Calculated properties

| formula | space group | case | method | remark | result | experiment |
|---|---|---|---|---|---|---|
| rhombohedral BaPb2C2O6F2 | R-3m | In_Pb, 1-in-8 replacement | DD-r2SCANH | doubtful | calculated widest band gap in the vicinity of the Fermi level 3.110 eV | - |
| monoclinic MgB7 (magnesium heptaboride) | C2/m | - | LDA | - | calculated widest band gap in the vicinity of the Fermi level 1.440 eV; calculated HOMO-LUMO gap 1.440 eV | MgB7 (Imma): band gap 1.9 eV (single crystal, UV-vis spectroscopy) |
| trigonal NaCaYF6 | P3 | neutral V_F (next to 2 Ca, 8 F, 1 Na and 1 Y), 27-atom host supercell | HSE06 | - | calculated widest band gap in the vicinity of the Fermi level 6.666 eV; calculated HOMO-LUMO gap 1.618 eV; net spin magnetization integrated over the cell 1 Bohr magnetons; highest spin moment of any atom 0.203 Bohr magnetons | - |
| rhombohedral NiBi2PtO6 | R3 | - | HSE06 | - | calculated widest band gap in the vicinity of the Fermi level 2.526 eV; calculated HOMO-LUMO gap 2.526 eV; highest spin moment of any atom 1.732 Bohr magnetons | - |
| orthorhombic RbKZnGe | Amm2 | Ba_K, 1-in-8 replacement | HSE06 | - | calculated widest band gap in the vicinity of the Fermi level 0.386 eV; net spin magnetization integrated over the cell 1 Bohr magnetons; highest spin moment of any atom 0.045 Bohr magnetons | - |
| chalcopyrite copper gallium telluride | - | - | HSE06 | - | calculated widest band gap in the vicinity of the Fermi level 1.307 eV; calculated HOMO-LUMO gap 1.307 eV | band gap 1.23 eV (chalcopyrite) |
| triclinic Pb4S3Se | P-1 | neutral V_Pb (next to 4 S and 2 Se), 32-atom host supercell | HSE06 | - | calculated widest band gap in the vicinity of the Fermi level 1.061 eV; calculated HOMO-LUMO gap 0.000 eV | - |
| monoclinic CaAl2O4 (monocalcium aluminate) | P21/m | H_O (site 3 of 4), x_H = 12.5% | GW (G0W0@HSE06) | - | calculated widest band gap in the vicinity of the Fermi level 5.291 eV | - |
| triclinic CoBiAsO5 | P-1 | neutral Li_i, 32-atom host supercell | r2SCAN+rVV10 | - | calculated widest band gap in the vicinity of the Fermi level 0.607 eV; calculated HOMO-LUMO gap 0.169 eV | - |
| trigonal Ga8P5As3 | P3m1 | Ge_Ga (site 2 of 8), 1-in-24 replacement | HSE06 | - | calculated widest band gap in the vicinity of the Fermi level 0.976 eV; calculated HOMO-LUMO gap 0.000 eV | - |
| monoclinic ScInGaN3 | Cm | neutral Ga_i, 36-atom host supercell | PBEsol | - | calculated widest band gap in the vicinity of the Fermi level 0.581 eV; calculated HOMO-LUMO gap 0.000 eV | - |
| rhombohedral Li2AgTlCl6 | R3 | - | PBEsol | - | calculated widest band gap in the vicinity of the Fermi level 2.768 eV; calculated HOMO-LUMO gap 0.912 eV | - |
| La2OS2 | Ibam | - | HSE06 | - | calculated widest band gap in the vicinity of the Fermi level 1.926 eV; calculated HOMO-LUMO gap 1.926 eV | - |
| monoclinic Sr2MgPoO6 | C2/m | Bi_Po, 1-in-4 replacement | PBEsol | - | calculated widest band gap in the vicinity of the Fermi level 1.292 eV; calculated HOMO-LUMO gap 0.000 eV | - |
| orthorhombic PbZrO3 (PZO) | Imma | - | LC-ωPBE | - | calculated widest band gap in the vicinity of the Fermi level 7.746 eV; calculated HOMO-LUMO gap 7.746 eV | - |
| triclinic Ga4P3Sb | P1 | As_Sb, 1-in-4 replacement | HSE06 | - | calculated widest band gap in the vicinity of the Fermi level 1.338 eV; calculated HOMO-LUMO gap 1.338 eV | - |